First-principles data

We ran PBE on orthorhombic Ag6AlSn (Pmm2) and found that its formation energy is -0.03 eV/atom.
When α-titanium ((0001)-plane biaxial strain: +2.4%) is calculated with PBE, the volume is 17.9 Å3/atom. In the lab, unstrained Ti (P63/mmc) shows a volume of 17.64 Å³/atom (diffraction).
When orthorhombic Mg6SeTe5 (Cmmm) is calculated with MACE-MPA-0 (machine-learned potential) (remark: without LO-TO splitting), the highest phonon wavenumber at q = 0 (without LO–TO splitting) is 179 cm-1.
When tetragonal AgCuSn (I4/mmm) is calculated with PET-OMat-S (machine-learned potential), the volume is 18.5 Å3/atom.